Calculated properties

C7H6N4S (P-1, #2) / HSE06+D3(BJ) (remark: doubtful: it includes the strain energy of another functional's geometry) / enthalpy of formation: 0.11 eV per atom
Hf3Pt2NiSi3 (hafnium platinum nickel silicide) (Imm2, #44) / GGA-PBEsol / electron band mass: 0.90 m_e
ordered NaIn0.5Ga0.5Te2 (I-42m, #121) / GGA-PBEsol / lowest q = 0 optical phonon frequency ν_opt (minus sign if imaginary): 33.35 cm⁻¹
Co2Ag2Cu (I4mm) / GGA-PBEsol / density of states within about 0.2 eV of the Fermi energy: 0.583 states/eV per atom / spin polarization P close to the Fermi level: -50.78 % / maximum atom-resolved spin moment: 1.700 μB
WNbV2C3 (tungsten niobium vanadium carbide) (R3m, #160) / MACE-MPA-0 (machine-learned potential) (remark: without LO-TO splitting) / highest optical phonon frequency at Γ: 590 cm⁻¹
C6H4S4 (P21/c, #14) / PET-MAD-S 1.6+D3(BJ) (machine-learned potential) / V/N: 13.2 Å³/atom; vs experiment: volume = 13.96 Å³/atom (150 K, diffraction)
intermetallic ScNbBi (I4/mmm, #139) / r²SCAN / density of states within about 0.2 eV of the Fermi energy: 0.657 states/eV per atom
FeAu2In (Pmmm), +3% uniaxial strain along [100], other dimensions held / r²SCAN / density of states within about 0.4 eV of the Fermi energy: 0.523 states/eV per atom / maximum atom-resolved spin moment: 3.134 μB / strain-induced change in total energy: 6.610 meV/atom / uniaxial normal stress (compression negative): 4.096 GPa
ordered HgSn0.5Si0.5As2 (I-42m, #121) / PET-MAD-S 1.6 (machine-learned potential) / B0: 62 GPa
AlBiZnSeTe3 (P1, #1) / r²SCAN (remark: doubtful) / harmonic average of the effective mass of holes over crystal directions: 0.363 m_e
GaOBr (Pmmn, #59) / HSE06+D3(BJ) / calculated smallest direct gap: 4.194 eV
Sn2Pb5Si (tin lead silicide) (Pmm2, #25) / r²SCAN / D_calc: 7.272 g/cc / mean NN distance: 2.856 angstrom / lattice constant a: 4.613 angstrom / b lattice parameter: 4.698 angstrom / c-axis length: 13.71 angstrom / mean bond length between the Pb site and its 4 nearest neighbours: 2.941 angstrom